With DFT-HSE06, we obtain for ZnPbSnSe3 (P3m1) a calculated bandgap of 0.00 eV.

Calculations on Zn2Pt2LaMg (P-3m1, #164) with DFT-HSE06 yield a calculated bandgap of 0.00 eV.

Calculations on CdMgS2 (R3m, #160) with GLLB-SC yield a calculated bandgap of 3.58 eV.

Calculations on CdGaInO4 (R3m, #160) with DFT-HSE06 yield a calculated bandgap of 2.22 eV.

Calculations on AlGaCdZnCa (C2, #5) with BEEF-vdW yield a calculated bandgap of 0.00 eV.

With HISS+SOC, we obtain for CaSiTeO6 (P312, #149) a calculated bandgap of 6.51 eV.

Calculations on SnGeSi6 (P-42m, #111) ((001)-plane biaxial strain: +2.4%) with DFT-r2SCAN yield a calculated bandgap of 0.38 eV.

Calculations on SnHgAg2Se4 (I-42m, #121) with DFT-HSE06 yield a calculated bandgap of 0.41 eV.

Calculations on 4H-SnS2 (P63mc) (+4.5% biaxial strain in the (0001) plane) with r2SCAN+rVV10 yield a calculated bandgap of 1.05 eV. Experiment gives unstrained SnS2 (4-layer polytype, P63mc) a band gap of 2.22 eV (optical absorption).

With SCAN, we obtain for GaAl2As3 (P63mc) a calculated bandgap of 1.33 eV.

Calculations on CaMn2O8 (P-3m1) with ωB97X yield a calculated bandgap of 7.74 eV.

Calculations on Ca2PtAu (Amm2) with r2SCAN+SOC yield a calculated bandgap of 0.00 eV.

Calculations on K4IBrCl2F4 (Amm2, #38) ((001)-plane biaxial strain: -1.5%) with ωB97X yield a calculated bandgap of 8.22 eV.

With r2SCAN+SOC, we obtain for Pd2In4LiSr (Immm, #71) a calculated bandgap of 0.00 eV.

Calculations on Al2InY4N7 (R3m, #160) with PBEsol0 yield a calculated bandgap of 2.48 eV.

Calculations on ZrNBr (Pmmn) with MN12-SX yield a calculated bandgap of 3.19 eV.

Calculations on La2S2Te (Immm, #71) with DD-r2SCANH yield a calculated bandgap of 3.28 eV.

With mBEEF, we obtain for SnZnCdSe4 (I-4, #82) a calculated bandgap of 1.45 eV.

With revM06, we obtain for Mg3ZnS3Se (R3m, #160) a calculated bandgap of 4.88 eV.

Calculations on Zn4CdSe2Te3 (R3m, #160) (uniaxially strained by +2% along [1-100], zero transverse strain) with HISS+SOC yield a calculated bandgap of 1.15 eV.

With HSEsol, we obtain for SnInAg2Sb2 (R3m, #160) (uniaxially strained by -2.25% along [0001], zero transverse strain) a calculated bandgap of 0.00 eV.

Calculations on solid hydrogen peroxide (HO) (ε_biax = +2.4% in the (110) plane, all other strains zero) with DD-r2SCANH yield a calculated bandgap of 10.60 eV.

Calculations on CdSiF6 (R-3, #148) ((10-10)-plane biaxial strain: +2%) with DD-PBE0 yield a calculated bandgap of 11.47 eV.

With DFT-HSE06, we obtain for Pb5Si3 (Amm2, #38) a calculated bandgap of 0.00 eV.

Calculations on MgCa3O4 (Cmmm, #65) with DD-RSH-CAM yield a calculated bandgap of 7.36 eV.

With HSEsol, we obtain for B3P2Bi (P3m1, #156) a calculated bandgap of 0.00 eV.

With MS2, we obtain for Cs2AgAuTe2 (P-6m2) (-1% uniaxial strain along [0001]) a calculated bandgap of 0.00 eV.

Calculations on La3CAs (Pm-3m, #221) (in the La3CSb lattice) with MS1 yield a calculated bandgap of 0.00 eV.

With SCAN0, we obtain for Ga2In4Sb5As (P3m1, #156) a calculated bandgap of 0.31 eV.

With DFT-PBEsol, we obtain for Ni2FeS4 (C2/m, #12) (in the FeNi2Se4 lattice) (remark: doubtful: it relaxed to a cell whose proportions differ from the given one's by over 8%) a calculated bandgap of 0.00 eV.

With DFT-HSE06, we obtain for Cd6MgSe5Te2 (R3m, #160) a calculated bandgap of 0.91 eV.

With DFT-HSE06, we obtain for NiCo2RuSi8 (P4/mmm, #123) a calculated bandgap of 0.00 eV.